Computed values

SrReF₆ in R3̄ by HSE06 → theoretical band-gap energy 4.25 eV
ordered BaHf₀.₅Ti₀.₅S₃ in R3̄m by r2SCAN → theoretical band-gap energy 0.21 eV
Ba2CaReO6 in Fm-3m by HSE06 → theoretical band-gap energy 1.06 eV
CsTiSnBr₆ in C2 by HSE06 → theoretical band-gap energy 2.51 eV
Ca2N2I in C2/c by HSE06 → theoretical band-gap energy 1.03 eV
Tl₃TaSe₄ in I4̄3m by HSE06 → theoretical band-gap energy 2.78 eV
C8H10O8P2U in P21/c by r2SCAN+rVV10 → theoretical band-gap energy 1.68 eV
Hf₂CoGe₂ in C2/m by r2SCAN → theoretical band-gap energy 0.00 eV
YScCu₂Si₂ in P3̄m1 by r2SCAN → theoretical band-gap energy 0.00 eV
CaMnO3 in I4/mcm by HSE06 → theoretical band-gap energy 2.09 eV [measured: CaMnO3 (Pnma): band gap = 1.55 eV (onset of optical conductivity)]
BaGa2Ge2 in Cmcm by HSE06 → theoretical band-gap energy 0.00 eV
SrFeCmO₄ in I4mm by HSE06 → theoretical band-gap energy 3.64 eV